## K2AgVS4 [Fddd]
BLYP results
a-axis lattice constant: 5.979 angstrom
lattice parameter b: 13.627 angstrom
cell parameter along the c axis: 23.225 angstrom
expt.: a = 5.807, b = 12.939, c = 22.296 Å (diffraction, on the paper's own axes)

## Ba3P3O10Cl [Pca21]
revPBE results
a-axis lattice constant: 14.692 angstrom
lattice parameter b: 5.740 angstrom
cell parameter along the c axis: 14.589 angstrom
expt.: a = 14.277, b = 5.597, c = 14.159 Å (293 K, diffraction, on the paper's own axes)